{"formula": "As3Nb4", "sg": "Cmcm, #63", "xc": "r²SCAN", "average volume per atom [A^3/atom]": 17.5, "experiment": "volume = 17.33 Å³/atom (diffraction)"}
{"formula": "CaPbSr", "sg": "Pnma, #62", "xc": "r²SCAN", "average volume per atom [A^3/atom]": 35.7, "experiment": "volume = 35.84 Å³/atom (diffraction)"}
{"formula": "As3Ca2Pt7Ti", "sg": "I-4m2, #119", "xc": "r²SCAN", "average volume per atom [A^3/atom]": 18.1}
{"formula": "Ge4Mn4Zr3", "sg": "Immm, #71", "xc": "r²SCAN", "average volume per atom [A^3/atom]": 16.7}
{"formula": "Ag2CoCuO4", "sg": "P2/m, #10", "xc": "PBE0", "average volume per atom [A^3/atom]": 11.3}
{"formula": "AlCu4In3Se8", "sg": "P1, #1", "xc": "r²SCAN+rVV10", "average volume per atom [A^3/atom]": 23.5}
{"formula": "vacancy-ordered double perovskite Rb2ZrCl6", "sg": "Fm-3m", "xc": "r²SCAN+rVV10", "average volume per atom [A^3/atom]": 28.3, "experiment": "volume = 29.29 Å³/atom (diffraction)"}
{"formula": "N6ScTi4", "sg": "Cmcm, #63", "xc": "r²SCAN", "average volume per atom [A^3/atom]": 10.1}
{"formula": "Ag16TiSi7S24", "sg": "P1", "xc": "r²SCANh", "average volume per atom [A^3/atom]": 21.7}
{"formula": "full-Heusler AlAu2Sc", "xc": "r²SCAN", "average volume per atom [A^3/atom]": 17.6}
{"formula": "Cs2O2", "sg": "Immm, #71", "case": "spin-unpolarized", "xc": "r²SCAN+U", "average volume per atom [A^3/atom]": 26.3, "experiment": "Cs2O2 (Immm): volume = 26.11 Å³/atom (diffraction)"}
{"formula": "chalcopyrite MgP2Sn", "xc": "HSE06+D3", "average volume per atom [A^3/atom]": 24.0}
{"formula": "CuHg2InSe4", "sg": "Cm, #8", "xc": "HSE06", "average volume per atom [A^3/atom]": 27.1}
{"formula": "Zr2CdIn3", "sg": "Cmmm", "xc": "r²SCAN", "average volume per atom [A^3/atom]": 21.8}
{"formula": "ZrS", "sg": "P4/nmm", "xc": "r²SCAN", "average volume per atom [A^3/atom]": 18.0, "experiment": "volume = 19.88 Å³/atom (diffraction)"}
{"formula": "Fe2VSe3", "sg": "P21/m", "xc": "r²SCAN+rVV10", "average volume per atom [A^3/atom]": 20.2}
{"formula": "InMgPd14", "sg": "P4/mmm, #123", "xc": "r²SCAN", "average volume per atom [A^3/atom]": 15.3}
{"formula": "Ti2Zr", "sg": "P6/mmm, #191", "xc": "r²SCAN", "average volume per atom [A^3/atom]": 19.6}
{"formula": "AlFeO4", "sg": "P21/c, #14", "xc": "r²SCAN", "average volume per atom [A^3/atom]": 8.9}
{"formula": "Sc6O", "sg": "R-3", "xc": "r²SCAN+rVV10", "average volume per atom [A^3/atom]": 20.7}
{"formula": "AlNZr2 MAX phase", "xc": "r²SCAN+rVV10", "average volume per atom [A^3/atom]": 16.3}
{"formula": "As2GeTe4", "sg": "R-3m, #166", "xc": "r²SCAN", "average volume per atom [A^3/atom]": 28.9}
{"formula": "CoN48W23", "sg": "C2, #5", "xc": "r²SCAN", "average volume per atom [A^3/atom]": 20.4}
{"formula": "AsK2P2", "sg": "Fddd, #70", "xc": "optB86b-vdW", "average volume per atom [A^3/atom]": 28.9}